First-principles data

compound  space group  system  observed  theory  remark  result
cesium gadolinium mercury selenide CsGdHgSe3  Cmcm  -  -  DFT-r2SCAN  -  formation energy per atom -1.45 eV per atom
2H-SnS2  -  -  formation enthalpy -167 kJ/mol (298 K)  DFT-PBEsol  -  formation energy per atom -0.42 eV per atom
potassium gadolinium fluoride K3GdF6  P2_1/c  -  -  vdW-DF2  -  formation energy per atom -3.60 eV per atom
indium bromide InBr3  C2/m  -  formation enthalpy -406.3 kJ/mol, or -1.053 eV/atom (298 K)  PET-OMATPES (a learned potential that was trained on r2SCAN), at its own relaxed structure and not DFT's  -  formation energy per atom -1.02 eV per atom
praseodymium hydride PrH2  Fm-3m  -  volume 13.99 Å³/atom (diffraction)  HSE06+D3  -  volume per atom 13.6 Å^3/atom
cubic CaZrO3  -  -  -  HSE06+D3  -  computed band gap Eg 4.95 eV
Cu2CoSnS4  I-42m  on the r2SCAN structure  -  PBE0  -  computed minimum direct energy gap 2.24 eV
neodymium vanadium oxide NdVO4  I4_1/amd  -  volume 14.39 Å³/atom (diffraction)  DFT-PBEsol  -  volume per atom 14.3 Å^3/atom
B1 NaBr  -  -  NaBr (Fm-3m): highest zone-centre phonon 135 cm⁻¹ (film, far-infrared transmission)  DFT (LDA)  without LO-TO splitting  top zone-centre optical mode 153 cm⁻¹
CeSi  Pnma  -  -  revPBE+D3  -  spin magnetic moment of Ce 0.52 μ_B
cesium indium telluride CsInTe2  C2/c  on the r2SCAN+rVV10 structure  CsInTe2 (I4/mcm): band gap 2.16 eV  r2SCAN+rVV10 with independent particles and HSE06's gap, where absorption reaches 1 per μm  -  computed Eg^opt 2.40 eV
ScSI  Pmmn  -  -  DFT-r2SCAN  -  formation energy per atom -1.88 eV per atom